DFT results

At the PBEsol level, ε-iron monosilicide in P2_13, No. 198 (at 6 GPa) shows a length of lattice vector a of 4.372 angstrom, a density ρ of 6.673 g/cm3, a mean nearest-neighbour (NN) spacing of 2.247 angstrom, a shortest Fe nearest-neighbour distance of 2.247 angstrom, a maximum first-shell Fe–neighbour separation r_max of 2.682 angstrom and a volumetric strain of -2.331 %. In the lab, FeSi (B20, P213) at ambient pressure shows a = 4.49 Å (powder, mechanically alloyed, formed alongside B2 Fe(Al,Si)). In the lab, FeSi (P213) at ambient pressure shows a density of 6.17 g/cm³.
According to PBEsol, CsCl-type ruthenium aluminide (at 12 GPa) has a length of lattice vector a of 2.927 angstrom, a density ρ of 8.477 g/cm3, a mean nearest-neighbour (NN) spacing of 2.535 angstrom, a shortest Al nearest-neighbour distance of 2.535 angstrom, a maximum first-shell Al–neighbour separation r_max of 2.535 angstrom and a volumetric strain of -4.776 %. In the lab, RuAl (Pm-3m) at ambient pressure shows a = 2.992 Å (diffraction). In the lab, RuAl (B2, Pm-3m) at ambient pressure shows a density of 7.95 g/cm³.
At the PBEsol level, AlBGaP3 in P3m1, No. 156 shows a length of lattice vector a of 3.629 angstrom, a c of 9.100 angstrom, a density ρ of 3.207 g/cm3 and a mean nearest-neighbour (NN) spacing of 2.163 angstrom.
According to PBEsol, O3-type sodium cobalt oxide has a length of lattice vector a of 2.890 angstrom, a c of 15.38 angstrom, a density ρ of 5.099 g/cm3, a mean nearest-neighbour (NN) spacing of 2.023 angstrom and a mean nearest-neighbour (NN) distance of sodium for a coordination number of 6 of 2.314 angstrom. Measurements on it find a = 2.889, c = 15.609 Å (O3 three-layer trigonal, single crystal, hexagonal setting, single-crystal diffraction).